Within DFT-r2SCAN, Rb2NpO6 [Immm] is found to have an E_f of -2.02 eV per atom.

Within DFT-r2SCAN, V2Ta2TiB6 [Cmmm] is found to have an E_f of -0.93 eV per atom.

When SnTiNi2 (Fm-3m) is measured, the formation enthalpy is -187 kJ/mol (298 K, direct reaction calorimetry). SnTiNi2 [P6_3/mmc] was studied in DFT-r2SCAN, where its E_f equals -0.39 eV per atom.

Within DFT-r2SCAN, ZrCu6Si2 [P4/mmm] is found to have an E_f of -0.26 eV per atom.